Q: What does r2SCAN meta-GGA give for WCa2SrN4 in Pmn21?
A: The static ε_r is 9.9.

Q: What does r2SCAN+U and HSE06 give for NbCo2Sr3O9 in C2?
A: The static ε_r is 61.1.

Task: estimate the r2SCAN meta-GGA result for ZnSrB2O5 in C2.
Answer: static ε_r 7.8

Task: estimate the r2SCAN and r2SCAN+rVV10 result for ZrSnS3 in Pnma.
Answer: static ε_r 22.7

Task: estimate the r2SCAN and r2SCAN+rVV10 result for Te2O3F2 in P-1.
Answer: static ε_r 14.9

Q: What does r2SCAN+U and HSE06 give for FeNi2SbO6 in R3?
A: The static ε_r is 12.6.

Q: What does r2SCAN meta-GGA give for PbK2O2 in P-1?
A: The static ε_r is 7.6.

Q: What does r2SCAN+U and HSE06 give for CsCoCl3·2H2O in Pcca?
A: The static ε_r is 6.3.

Task: estimate the r2SCAN and r2SCAN+rVV10 result for TeSe4 in Cc.
Answer: static ε_r 16.5

Q: What does r2SCAN meta-GGA give for SrBON in P21/c?
A: The static ε_r is 10.2.

Q: What does r2SCAN and HSE06 give for Ti2Gd2O7 in Cmc21?
A: The static ε_r is 36.9.

Q: What does PBEsol+U give for Ho5Re2O12 in C2/m?
A: The static ε_r is 17.1.

Task: estimate the r2SCAN and r2SCAN+rVV10 result for SiSe2 in I-42d.
Answer: static ε_r 8.1

Q: What does r2SCAN meta-GGA give for C54 Al2Ru?
A: The static ε_r is 43.3.

Task: estimate the r2SCAN+U and HSE06 result for Cs2MnV2O6Br2 in Cmm2.
Answer: static ε_r 13.0

Task: estimate the r2SCAN+rVV10 and HSE06 result for MnC12N4H8Se2Cl2 in P-1.
Answer: static ε_r 4.7

Task: estimate the r2SCAN meta-GGA result for AgScS2O8 in C2/m.
Answer: static ε_r 9.8

Task: estimate the r2SCAN meta-GGA result for Cu4CdZnSn2S8 in P-42m.
Answer: static ε_r 12.5

Task: estimate the r2SCAN and HSE06 result for Gd2BaO4 in Fd-3m.
Answer: static ε_r 17.0

Task: estimate the r2SCAN and r2SCAN+rVV10 result for MoWSe2S2 in P-3m1.
Answer: static ε_r 12.0

Task: estimate the r2SCAN and HSE06 result for Ba(O2)3 in C2/c.
Answer: static ε_r 9.2

Task: estimate the r2SCAN+U+rVV10 and HSE06 result for NiO2H2 in P-3m1.
Answer: static ε_r 5.9

As measured, Mn2P2O7 (C2/m) has a static permittivity of 7.34 (powder, microwave dielectric measurement).
Q: What does PBEsol+U give for thortveitite-type Mn2P2O7 in C2/m?
A: The static ε_r is 9.8.

Task: estimate the r2SCAN meta-GGA result for ZnMg2TeO6 in R3.
Answer: static ε_r 11.6